Relaxed structures from a DFT study of Sn on La's site in La2O3 (Ia-3)

They can include metastable forms and reference structures, such as a clean host or a free molecule. Learned potentials proposed many of the starting structures, and made any amorphous part.

A periodic cell (La31O48Sn, charge -1), relaxed in HSE06:
80
Lattice="0 0 -11.3787 0 11.3787 0 11.3787 0 0" pbc="T T T"
La 2.847 3.16 -11.362
La 0.021 5.686 -11.369
La 8.538 8.198 -11.348
O 4.107 1.453 -10.204
O 7.256 4.211 -10.242
O 1.606 7.178 -10.208
O 1.193 4.111 -9.901
O 6.84 7.232 -9.908
O 9.563 9.715 -9.94
O 4.526 9.765 -9.904
O 1.463 10.28 -9.94
O 7.113 1.122 -9.811
O 4.225 4.508 -9.799
O 9.949 6.788 -9.773
O 9.972 1.859 -9.726
La 5.71 2.825 -8.886
La 11.34 8.563 -8.889
La 8.89 0.044 -8.554
La 3.18 0.006 -8.547
La 8.215 5.647 -8.546
La 2.516 5.699 -8.534
La 11.359 2.851 -8.191
La 5.725 8.533 -8.197
O 1.48 1.145 -7.277
O 4.249 6.848 -7.274
O 7.166 10.226 -7.26
O 4.524 1.569 -7.174
O 9.919 4.544 -7.23
O 1.171 7.288 -7.158
O 6.864 4.085 -7.149
O 10.287 9.807 -7.105
O 7.302 7.14 -6.858
O 4.104 9.908 -6.863
O 1.614 4.254 -6.829
O 9.84 1.473 -6.745
La 0.012 0.007 -5.668
La 2.855 2.51 -5.704
La 8.56 3.177 -5.656
La 0.012 5.705 -5.693
La 5.713 5.684 -5.691
La 2.853 8.192 -5.696
La 8.561 8.882 -5.704
La 5.706 11.372 -5.708
O 7.248 1.461 -4.551
O 4.122 4.219 -4.536
O 9.815 7.171 -4.516
O 1.616 9.902 -4.508
O 6.845 9.769 -4.259
O 1.218 1.585 -4.216
O 10.255 4.142 -4.217
O 4.536 7.256 -4.235
O 4.239 1.156 -4.125
O 7.172 4.53 -4.093
O 1.475 6.853 -4.095
O 9.927 10.202 -4.097
La 5.698 2.831 -3.182
La 11.375 8.535 -3.177
La 8.201 0.011 -2.851
La 2.572 11.364 -2.874
La 3.191 5.669 -2.845
La 8.895 5.7 -2.828
La 0.004 2.848 -2.529
La 5.725 8.513 -2.526
O 9.712 1.468 -1.913
O 1.507 4.516 -1.552
O 7.155 6.821 -1.592
O 4.255 10.177 -1.605
O 6.763 1.538 -1.476
O 4.524 4.085 -1.465
O 10.249 7.295 -1.453
O 1.242 9.776 -1.463
O 4.123 7.129 -1.177
O 7.28 9.891 -1.161
O 1.622 1.343 -1.118
O 9.824 4.293 -1.134
Sn 0.298 11.211 -0.161
La 8.572 2.501 -0.036
La 5.701 5.661 -0.006
La 2.912 8.826 -0.001
La 5.708 11.365 -0.004

A periodic cell (La31O48Sn, charge -2, net moment 1 μB), relaxed in HSE06:
80
Lattice="0 0 -11.3787 0 11.3787 0 11.3787 0 0" pbc="T T T"
La 2.82 3.155 -11.35
La 8.541 8.222 -11.351
La 2.851 8.84 -11.369
La 5.705 11.376 -11.373
Sn 0.373 0.376 -11.004
O 4.155 1.479 -10.222
O 7.264 4.226 -10.224
O 1.585 7.137 -10.214
O 10.087 1.697 -9.858
O 1.157 4.154 -9.9
O 6.829 7.255 -9.909
O 9.55 9.749 -9.938
O 4.568 9.816 -9.895
O 7.137 1.165 -9.794
O 4.228 4.531 -9.781
O 9.91 6.79 -9.799
O 1.523 10.085 -9.679
La 5.698 2.838 -8.877
La 11.329 8.548 -8.863
La 3.155 0.029 -8.559
La 8.839 0.009 -8.528
La 2.501 5.698 -8.541
La 8.201 5.677 -8.543
La 0.029 2.821 -8.223
La 5.697 8.55 -8.197
O 9.914 4.534 -7.271
O 4.234 6.854 -7.273
O 1.478 1.157 -7.224
O 4.531 1.598 -7.15
O 1.154 7.264 -7.152
O 7.14 10.226 -7.244
O 6.854 4.106 -7.144
O 10.234 9.798 -7.086
O 9.816 1.483 -6.812
O 1.598 4.228 -6.848
O 7.279 7.152 -6.844
O 4.107 9.915 -6.846
La 11.376 0.006 -5.673
La 2.838 2.501 -5.681
La 8.55 3.181 -5.682
La 5.693 5.694 -5.686
La 11.375 5.693 -5.703
La 2.837 8.202 -5.702
La 8.545 8.876 -5.673
La 5.676 11.375 -5.686
O 1.58 9.911 -4.588
O 7.255 1.47 -4.55
O 4.106 4.234 -4.525
O 9.784 7.144 -4.54
O 1.165 1.585 -4.242
O 10.226 4.135 -4.239
O 4.535 7.279 -4.227
O 6.839 9.785 -4.235
O 4.226 1.155 -4.115
O 7.151 4.535 -4.101
O 1.469 6.829 -4.124
O 9.912 10.216 -4.085
La 5.677 2.837 -3.177
La 0.027 8.541 -3.157
La 8.222 0.027 -2.838
La 3.181 5.698 -2.829
La 8.876 5.706 -2.833
La 2.515 11.329 -2.831
La 0.009 2.852 -2.54
La 5.706 8.546 -2.502
O 9.75 1.44 -1.827
O 1.483 4.567 -1.564
O 7.144 6.84 -1.594
O 1.441 9.55 -1.629
O 4.292 10.235 -1.581
O 6.791 1.58 -1.468
O 4.533 4.108 -1.464
O 10.216 7.294 -1.467
O 1.695 1.522 -1.292
O 4.135 7.14 -1.153
O 7.294 9.913 -1.163
O 9.797 4.293 -1.145
La 8.547 2.516 -0.05
La 0.005 5.706 -0.002
La 5.693 5.677 -0.003

A periodic cell (La31O48Sn, charge -3), relaxed in HSE06:
80
Lattice="0 0 -11.3787 0 11.3787 0 11.3787 0 0" pbc="T T T"
La 8.525 8.213 -11.351
La 2.85 8.829 -11.355
La 5.714 11.374 -11.369
La 2.794 3.128 -11.313
Sn 0.493 0.495 -10.885
O 4.204 1.492 -10.228
O 7.267 4.218 -10.237
O 1.583 7.14 -10.218
O 1.15 4.204 -9.887
O 6.811 7.235 -9.912
O 4.584 9.82 -9.896
O 7.141 1.162 -9.795
O 10.041 1.754 -9.829
O 4.231 4.531 -9.768
O 9.908 6.769 -9.807
O 9.402 9.658 -9.83
O 1.554 10.035 -9.619
La 5.708 2.835 -8.879
La 11.312 8.558 -8.865
La 3.127 0.064 -8.583
La 8.829 0.022 -8.527
La 2.499 5.708 -8.544
La 8.205 5.666 -8.548
La 0.066 2.795 -8.251
La 5.701 8.56 -8.201
O 9.903 4.546 -7.265
O 4.241 6.858 -7.27
O 1.492 1.151 -7.174
O 1.142 7.267 -7.161
O 7.135 10.239 -7.231
O 4.531 1.61 -7.147
O 6.857 4.109 -7.139
O 10.243 9.799 -7.068
O 9.819 1.484 -6.797
O 1.61 4.232 -6.848
O 7.279 7.153 -6.847
O 4.115 9.903 -6.833
La 11.374 0.009 -5.665
La 2.835 2.5 -5.67
La 8.559 3.179 -5.679
La 5.695 5.696 -5.683
La 11.372 5.687 -5.719
La 2.831 8.206 -5.714
La 8.544 8.877 -5.675
La 5.66 11.372 -5.692
O 7.234 1.467 -4.567
O 9.777 7.138 -4.551
O 1.573 9.909 -4.609
O 4.108 4.242 -4.521
O 1.162 1.584 -4.238
O 10.238 4.147 -4.245
O 4.532 7.28 -4.226
O 6.828 9.777 -4.24
O 4.218 1.142 -4.111
O 7.152 4.533 -4.099
O 1.467 6.812 -4.144
O 9.901 10.207 -4.08
La 5.665 2.832 -3.173
La 0.028 8.526 -3.167
La 8.212 0.029 -2.853
La 3.178 5.701 -2.819
La 8.877 5.704 -2.836
La 2.513 11.313 -2.82
La 0.021 2.852 -2.551
La 5.703 8.544 -2.502
O 9.66 1.546 -1.974
O 1.548 9.403 -1.72
O 1.483 4.582 -1.56
O 7.137 6.828 -1.602
O 4.31 10.243 -1.579
O 6.769 1.574 -1.47
O 4.545 4.114 -1.475
O 10.206 7.298 -1.478
O 1.752 1.552 -1.34
O 7.297 9.902 -1.172
O 9.799 4.311 -1.137
O 4.147 7.136 -1.139
La 8.559 2.514 -0.066
La 0.009 5.715 -0.006
La 5.686 5.66 -0.006

A periodic cell (La31O48Sn, charge +1), relaxed in DD-RSH-CAM:
80
Lattice="0 0 -11.3787 0 11.3787 0 11.3787 0 0" pbc="T T T"
La 8.572 2.433 -11.357
La 2.827 3.165 -11.327
O 9.975 10.039 -10.483
O 4.158 1.474 -10.213
O 7.305 4.206 -10.223
O 1.575 7.22 -10.229
O 10.477 1.403 -10.041
O 1.338 10.478 -9.978
O 1.167 4.16 -9.906
O 6.865 7.288 -9.937
O 4.445 9.808 -9.931
O 7.219 1.151 -9.805
O 4.227 4.524 -9.793
O 9.927 6.93 -9.813
La 5.715 2.856 -8.871
La 0.022 8.573 -8.947
La 3.165 0.053 -8.552
La 8.943 11.352 -8.577
La 2.509 5.716 -8.525
La 8.204 5.707 -8.543
La 0.053 2.828 -8.216
La 5.673 8.543 -8.209
O 9.933 4.51 -7.294
O 4.22 6.87 -7.261
O 7.17 10.222 -7.307
O 1.474 1.168 -7.221
O 4.522 1.588 -7.153
O 6.869 4.119 -7.16
O 1.157 7.306 -7.175
O 10.228 9.804 -7.222
O 9.807 1.451 -6.935
O 1.587 4.227 -6.858
O 7.256 7.158 -6.871
O 4.087 9.933 -6.871
La 11.376 0.002 -5.69
La 2.856 2.511 -5.664
La 8.542 3.172 -5.706
La 5.687 5.688 -5.693
La 11.376 5.691 -5.693
La 2.837 8.206 -5.674
La 8.523 8.867 -5.723
La 5.686 11.376 -5.69
O 7.287 1.445 -4.515
O 4.119 4.221 -4.51
O 9.786 7.151 -4.523
O 1.567 9.927 -4.451
O 1.151 1.577 -4.161
O 10.222 4.074 -4.209
O 4.509 7.257 -4.223
O 6.857 9.788 -4.23
O 9.903 10.208 -4.161
O 4.206 1.158 -4.074
O 7.156 4.51 -4.124
O 1.443 6.866 -4.092
La 5.706 2.838 -3.175
La 11.326 8.548 -3.168
La 8.867 5.658 -2.857
La 2.432 0.022 -2.808
La 3.171 5.674 -2.838
La 8.212 11.328 -2.833
La 5.658 8.525 -2.513
La 11.351 2.804 -2.437
O 1.449 4.446 -1.573
O 7.15 6.857 -1.594
O 4.157 10.229 -1.577
O 6.928 1.568 -1.453
O 10.207 7.22 -1.477
O 10.038 0.898 -1.405
O 4.509 4.087 -1.447
O 0.898 9.975 -1.343
O 9.803 4.158 -1.151
O 4.074 7.173 -1.158
O 7.219 9.904 -1.172
O 1.402 1.339 -0.902
La 8.547 8.213 -0.054
Sn -0.001 0 -0.002
La 0.001 5.691 -0.004
La 5.69 5.687 -0.005
La 2.803 8.944 -0.03
La 5.69 11.377 -0.001

A periodic cell (La31O48Sn, net moment 1 μB), relaxed in DD-RSH-CAM with forces of up to 0.11 eV/Å left:
80
Lattice="0 0 -11.3787 0 11.3787 0 11.3787 0 0" pbc="T T T"
La 8.542 8.216 -11.373
La 5.713 11.376 -11.372
Sn 0.101 0.104 -11.277
La 2.848 3.2 -11.326
O 4.148 1.483 -10.201
O 7.287 4.225 -10.217
O 1.578 7.223 -10.193
O 9.667 9.81 -10.057
O 10.473 1.421 -10.045
O 1.332 10.475 -9.959
O 1.177 4.149 -9.896
O 6.847 7.269 -9.917
O 4.49 9.832 -9.891
O 7.223 1.186 -9.8
O 4.219 4.525 -9.798
O 9.941 6.846 -9.785
La 5.725 2.857 -8.882
La 11.341 8.576 -8.91
La 3.198 0.054 -8.53
La 2.498 5.726 -8.523
La 8.203 5.697 -8.537
La 8.886 11.341 -8.527
La 0.053 2.849 -8.179
La 5.69 8.541 -8.195
O 9.926 4.515 -7.277
O 4.226 6.862 -7.261
O 7.161 10.22 -7.265
O 1.482 1.178 -7.23
O 4.525 1.581 -7.16
O 6.863 4.117 -7.153
O 1.16 7.286 -7.155
O 10.248 9.808 -7.12
O 9.831 1.488 -6.888
O 1.581 4.219 -6.854
O 7.269 7.159 -6.856
O 4.102 9.927 -6.864
La 5.687 -0.001 -5.673
La 11.375 0.006 -5.665
La 2.857 2.497 -5.653
La 8.541 3.185 -5.688
La 5.699 5.699 -5.679
La 11.376 5.705 -5.692
La 2.841 8.202 -5.683
La 8.544 8.87 -5.682
O 7.27 1.462 -4.531
O 4.116 4.227 -4.515
O 9.786 7.142 -4.526
O 1.595 9.941 -4.533
O 1.185 1.579 -4.155
O 10.22 4.113 -4.216
O 4.523 7.27 -4.221
O 6.853 9.787 -4.236
O 4.225 1.161 -4.092
O 7.158 4.523 -4.109
O 1.461 6.846 -4.111
O 9.916 10.218 -4.109
La 5.697 2.842 -3.177
La 0.006 8.541 -3.163
La 8.217 0.004 -2.836
La 3.183 5.693 -2.836
La 8.869 5.697 -2.835
La 2.471 11.341 -2.804
La 11.342 2.852 -2.49
La 5.697 8.544 -2.509
O 9.812 1.319 -1.707
O 7.142 6.853 -1.591
O 1.322 9.668 -1.571
O 4.259 10.248 -1.571
O 4.515 4.102 -1.454
O 1.488 4.491 -1.548
O 10.218 7.27 -1.463
O 6.847 1.594 -1.439
O 4.114 7.163 -1.158
O 7.269 9.916 -1.16
O 9.808 4.258 -1.131
O 1.42 1.333 -0.905
La 8.574 2.47 -0.037
La 0.007 5.714 -0.005
La 5.704 5.686 -0.002
La 2.85 8.888 -0.037

A periodic cell (La31O48Sn, charge -1), relaxed in DD-RSH-CAM:
80
Lattice="0 0 -11.3787 0 11.3787 0 11.3787 0 0" pbc="T T T"
La 2.844 3.168 -11.355
La 0.024 5.688 -11.367
La 8.532 8.199 -11.346
O 4.11 1.449 -10.205
O 7.247 4.211 -10.241
O 1.608 7.182 -10.201
O 1.461 10.29 -9.968
O 1.196 4.119 -9.897
O 6.836 7.225 -9.912
O 9.514 9.682 -9.892
O 4.526 9.76 -9.906
O 7.105 1.118 -9.819
O 4.223 4.505 -9.806
O 9.951 6.78 -9.777
O 9.944 1.888 -9.701
La 5.708 2.818 -8.891
La 11.326 8.559 -8.889
La 8.883 0.045 -8.554
La 3.185 0.007 -8.549
La 8.207 5.649 -8.544
La 2.51 5.701 -8.528
La 11.355 2.856 -8.186
La 5.727 8.528 -8.194
O 1.483 1.149 -7.276
O 4.252 6.848 -7.271
O 7.162 10.227 -7.252
O 4.522 1.56 -7.176
O 6.865 4.087 -7.153
O 9.918 4.548 -7.223
O 1.173 7.29 -7.153
O 10.293 9.809 -7.094
O 7.299 7.143 -6.856
O 4.111 9.906 -6.867
O 1.609 4.26 -6.825
O 9.848 1.479 -6.735
La 0.011 0.008 -5.673
La 2.857 2.512 -5.707
La 8.559 3.183 -5.654
La 0.011 5.71 -5.691
La 5.714 5.68 -5.694
La 2.862 8.189 -5.691
La 8.56 8.892 -5.699
La 5.709 11.367 -5.707
O 7.239 1.461 -4.556
O 4.131 4.218 -4.535
O 9.818 7.177 -4.51
O 1.625 9.907 -4.505
O 6.845 9.768 -4.255
O 1.226 1.587 -4.214
O 10.254 4.154 -4.214
O 4.542 7.247 -4.235
O 4.243 1.159 -4.131
O 7.174 4.531 -4.097
O 1.477 6.852 -4.098
O 9.931 10.201 -4.097
La 5.703 2.83 -3.185
La 0.002 8.534 -3.183
La 8.198 0.018 -2.855
La 2.581 11.364 -2.886
La 3.195 5.663 -2.848
La 8.895 5.706 -2.823
La 11.368 2.851 -2.54
La 5.722 8.513 -2.52
O 9.678 1.511 -1.951
O 1.503 4.505 -1.553
O 7.151 6.824 -1.591
O 4.259 10.172 -1.608
O 6.753 1.53 -1.474
O 4.521 4.084 -1.464
O 10.25 7.298 -1.452
O 1.272 9.77 -1.473
O 4.125 7.12 -1.178
O 7.28 9.889 -1.166
O 1.616 1.306 -1.099
O 9.831 4.31 -1.131
Sn 0.349 11.184 -0.191
La 8.577 2.51 -0.035
La 5.704 5.657 -0.009
La 2.923 8.82 -0.002
La 5.714 11.361 -0.01

A periodic cell (La31O48Sn, charge -2, net moment 1 μB), relaxed in DD-RSH-CAM:
80
Lattice="0 0 -11.3787 0 11.3787 0 11.3787 0 0" pbc="T T T"
La 2.819 3.161 -11.353
La 2.851 8.838 -11.372
La 5.705 11.377 -11.373
La 8.541 8.217 -11.348
Sn 0.385 0.389 -10.992
O 4.155 1.479 -10.221
O 7.26 4.228 -10.22
O 1.581 7.136 -10.211
O 10.089 1.689 -9.86
O 1.158 4.154 -9.901
O 6.83 7.252 -9.909
O 9.539 9.735 -9.916
O 4.566 9.818 -9.895
O 7.136 1.168 -9.797
O 4.227 4.529 -9.786
O 9.911 6.789 -9.802
O 1.521 10.086 -9.687
La 5.696 2.838 -8.883
La 11.329 8.55 -8.865
La 3.161 0.026 -8.56
La 8.837 0.006 -8.528
La 2.494 5.696 -8.542
La 8.196 5.679 -8.542
La 0.026 2.82 -8.217
La 5.696 8.549 -8.191
O 9.912 4.533 -7.269
O 4.232 6.855 -7.27
O 1.478 1.159 -7.225
O 4.529 1.593 -7.151
O 1.158 7.26 -7.15
O 7.138 10.222 -7.239
O 6.855 4.109 -7.145
O 10.234 9.803 -7.082
O 9.818 1.483 -6.814
O 1.593 4.227 -6.85
O 7.275 7.152 -6.844
O 4.11 9.913 -6.847
La 11.377 0.006 -5.673
La 2.837 2.495 -5.683
La 8.549 3.186 -5.683
La 5.692 5.693 -5.686
La 11.374 5.694 -5.703
La 2.838 8.196 -5.699
La 8.548 8.882 -5.671
La 5.676 11.374 -5.685
O 1.577 9.912 -4.59
O 7.252 1.47 -4.549
O 4.108 4.233 -4.524
O 9.787 7.144 -4.537
O 1.167 1.582 -4.243
O 10.222 4.14 -4.242
O 4.535 7.276 -4.226
O 6.842 9.787 -4.235
O 4.228 1.159 -4.119
O 7.152 4.535 -4.105
O 1.469 6.83 -4.127
O 9.913 10.215 -4.085
La 5.679 2.838 -3.183
La 0.031 8.542 -3.162
La 8.217 0.031 -2.838
La 3.187 5.696 -2.83
La 8.881 5.708 -2.831
La 2.513 11.33 -2.829
La 0.005 2.851 -2.542
La 5.707 8.549 -2.497
O 9.736 1.462 -1.839
O 1.483 4.566 -1.561
O 7.143 6.842 -1.592
O 1.462 9.539 -1.643
O 4.296 10.235 -1.576
O 6.79 1.577 -1.467
O 4.532 4.11 -1.466
O 10.215 7.294 -1.466
O 1.687 1.52 -1.29
O 4.139 7.138 -1.156
O 7.294 9.914 -1.164
O 9.802 4.297 -1.145
La 8.55 2.515 -0.05
La 0.006 5.705 -0.002
La 5.694 5.677 -0.005

A periodic cell (La31O48Sn, charge -3), relaxed in DD-RSH-CAM:
80
Lattice="0 0 -11.3787 0 11.3787 0 11.3787 0 0" pbc="T T T"
La 2.853 8.828 -11.356
La 5.715 11.373 -11.37
La 2.79 3.13 -11.314
La 8.524 8.207 -11.348
Sn 0.494 0.498 -10.883
O 4.208 1.493 -10.225
O 7.263 4.215 -10.233
O 1.583 7.142 -10.215
O 1.154 4.208 -9.887
O 6.814 7.231 -9.91
O 4.58 9.825 -9.892
O 7.143 1.165 -9.795
O 10.041 1.748 -9.834
O 4.23 4.526 -9.773
O 9.91 6.77 -9.81
O 9.393 9.648 -9.811
O 1.55 10.035 -9.625
La 5.708 2.835 -8.881
La 11.311 8.557 -8.866
La 3.129 0.065 -8.587
La 8.828 0.021 -8.525
La 2.497 5.708 -8.545
La 8.203 5.667 -8.549
La 0.065 2.792 -8.249
La 5.701 8.562 -8.196
O 9.9 4.545 -7.261
O 4.239 6.862 -7.268
O 1.492 1.155 -7.171
O 1.146 7.263 -7.164
O 7.135 10.238 -7.229
O 4.526 1.607 -7.148
O 6.862 4.111 -7.138
O 10.244 9.802 -7.067
O 1.606 4.23 -6.853
O 9.824 1.487 -6.801
O 7.277 7.153 -6.849
O 4.118 9.901 -6.834
La 11.372 0.009 -5.664
La 2.834 2.497 -5.671
La 8.562 3.182 -5.678
La 5.695 5.696 -5.683
La 11.371 5.688 -5.718
La 2.831 8.204 -5.712
La 8.544 8.883 -5.676
La 5.661 11.371 -5.69
O 7.231 1.469 -4.564
O 1.569 9.911 -4.609
O 4.111 4.24 -4.517
O 9.776 7.138 -4.548
O 1.165 1.584 -4.236
O 10.237 4.151 -4.244
O 4.529 7.277 -4.226
O 6.83 9.776 -4.241
O 4.215 1.147 -4.115
O 7.153 4.53 -4.103
O 1.469 6.815 -4.148
O 9.9 10.204 -4.082
La 5.667 2.832 -3.175
La 0.031 8.524 -3.171
La 8.208 0.031 -2.855
La 3.182 5.702 -2.817
La 8.882 5.703 -2.834
La 2.512 11.311 -2.821
La 0.02 2.855 -2.551
La 5.702 8.545 -2.496
O 9.649 1.567 -1.983
O 1.567 9.395 -1.73
O 1.487 4.579 -1.555
O 7.137 6.831 -1.603
O 4.311 10.245 -1.577
O 6.77 1.569 -1.468
O 4.544 4.118 -1.477
O 10.204 7.297 -1.479
O 1.746 1.548 -1.339
O 7.297 9.901 -1.175
O 9.801 4.312 -1.135
O 4.149 7.135 -1.141
La 8.557 2.513 -0.068
La 0.008 5.715 -0.006
La 5.688 5.662 -0.008
